First-principles data

ordered RuP₀.₅As₀.₅ (Pmn2₁) | PBEsol | cell length a 3.204 angstrom | b lattice parameter 5.618 angstrom | c-axis length 6.243 angstrom | mass density 9.103 g cm⁻³ | average nearest-neighbor distance ⟨dNN⟩ 2.406 angstrom | shortest interatomic distance 2.377 angstrom
CuLaSbO (P4/nmm), (100) facet, 4.1 Å thick film | r2SCAN | work function 4.54 eV
WMo2AlN4 (Cm), (010) surface, 4.6 Å film | PBE | E_surf 1.20 J/m^2
1T-Nb₂CS₂, 2D form, 1-layer-thick film | PBE+D3(BJ) | work function 5.57 eV
CuPt-ordered Ga₀.₅Al₀.₅As (R3m), (112̄0) facet, 4.0 Å thick film | LDA | E_surf 0.71 J/m^2
AlBNP (P6̄m2), at a (0001) biaxial strain of +1.5%, indices referred to the ordered structure's axes | HSE06 | calculated largest Eg near the Fermi energy 1.365 eV | calculated gap between the highest occupied and lowest unoccupied levels 1.365 eV
scandium chloride, tellurium-on-chlorine substitution in a sheet, substitution level 1/24 | PBE (remark: doubtful) | ionization potential 6.56 eV
SnRb₂BrCl₅ (I4mm) | PW91 (remark: doubtful: it includes the strain energy of another functional's geometry) | energy relative to the composition-weighted average of Rb₂SnBr₆ and Rb₂SnCl₆ in their Fm3̄m forms 2.510 meV per atom
ordered Sn₀.₅Ge₀.₅O₂ (Cmmm), (010) facet, 6.6 Å thick film | LDA | electron affinity χ 6.70 eV
WMoS2Te2 (Pm) | PBE+D3(BJ) | cell length a 6.254 angstrom | b lattice parameter 3.194 angstrom | c-axis length 13.00 angstrom | mass density 7.780 g cm⁻³ | average nearest-neighbor distance ⟨dNN⟩ 2.527 angstrom | angle β between the conventional lattice vectors a and c 100.1 deg
CdZn₂Mg₃O₆ (P31m), (101̄0) facet, 14.9 Å thick film | PBEsol | E_surf 1.19 J/m^2
ReZrSi (P31m), scandium-on-zirconium substitution, substitution level 1/9 | optB88-vdW | DOS near EF (about ±0.4 eV) 0.343 states/eV per atom
2H-silicon carbide (P6₃mc) | BLYP | calculated largest Eg near the Fermi energy 2.599 eV | calculated gap between the highest occupied and lowest unoccupied levels 2.599 eV; vs measured: band gap 3.2 eV (2H)
TaN (P-6m2) | LDA | volume 10.4 Å³/atom; vs measured: volume 10.78 Å³/atom (diffraction)
Ga₂In₅AlTe₃Se₅ (Pm) | LDA (remark: doubtful: the gap is so narrow that the bands may be inverted) | electron effective mass 0.07 mₑ
AlZnPd₄ (Pmn2₁) | PBE | DOS near EF (about ±0.4 eV) 0.333 states/eV per atom
AlGaO₃ (R3̄), neutral gallium-on-aluminum antisite defect, 40-atom cell, μi = μi(pure element) | PBEsol | defect formation enthalpy ΔHf 3.06 eV
Ba2TiPbO6 (Fm-3m), Y substituting for Ba, 1 in 6 | PBEsol | cell length a 8.268 angstrom | change in cell volume per atom 0.413 %
orthorhombic perovskite scandium aluminate, (001) facet, 9.9 Å thick film | LDA | electron affinity χ 3.15 eV
TiNiSi4 (R-3m), (11-20) surface, 3.7 Å film | RPBE | work function 3.99 eV
ordered ZnSe₀.₅Te₀.₅ (P3m1), (112̄0) facet, 6.2 Å thick film | PBE | electron affinity χ 3.44 eV
Ta₂AgLiO₆ (R3) | HSE06+D3(BJ) | calculated largest Eg near the Fermi energy 3.770 eV | calculated gap between the highest occupied and lowest unoccupied levels 3.770 eV
Nb₄Ta₂CN₂ (C2) | SevenNet-0 (machine-learned potential) | polycrystalline shear modulus in the Voigt-Reuss-Hill approximation 73.26 GPa | Young's modulus E in the Hill approximation 201.7 GPa | νH 0.376
nickel, (111) slab, about 10 Å thick, with iron in place of the outermost nickel | PBE | total magnetic moment per atom 1.37 μB per atom
Y4As2S3 (P-6m2), Zr substituting for Y (6-fold site), 1 in 12 | PET-OMat-S+D3(BJ) (machine-learned potential) | energy of substitution 1.34 eV
Cs2Ca2Br5Cl (I4/mmm) | PBE | elastic-constant Debye temperature TD 177.1 K
ordered Cd₀.₈Hg₀.₂Te (I4̄), (100) facet, 15.4 Å thick film | RPBE | ionization potential 4.88 eV
Al₃Ga₂InP₆ (Cm), neutral indium-on-gallium antisite defect (site 2 of 2), 36 atoms per supercell | PBEsol | average outward displacement of the defect's nearest neighbors 0.140 angstrom | maximum atomic displacement in the host lattice 0.152 angstrom
ordered Sn₀.₅Ge₀.₅Te (R3m), (112̄0) facet, 10.7 Å thick film | PBEsol | ionization potential 4.60 eV
NbTiO₄ (Pnc2), (010) facet, 9.3 Å thick film | r2SCAN | total magnetic moment per atom 0.00 μB per atom
cubic potassium fluorosilicate (Fm3̄m) | HSEsol | calculated Eg^dir 9.853 eV; vs measured: optical gap 9.6 eV (powder, 7.3 K, exciton peak in synchrotron VUV luminescence excitation spectrum)
platinum ditelluride (P3̄m1) | PBEsol | cell length a 4.037 angstrom | c-axis length 5.121 angstrom | mass density 10.34 g cm⁻³ | average nearest-neighbor distance ⟨dNN⟩ 2.691 angstrom | shortest interatomic distance 2.691 angstrom; vs measured: a = 4.018, c = 5.212 Å (CdI2 type), density 10.16 g/cm³ (moncheite)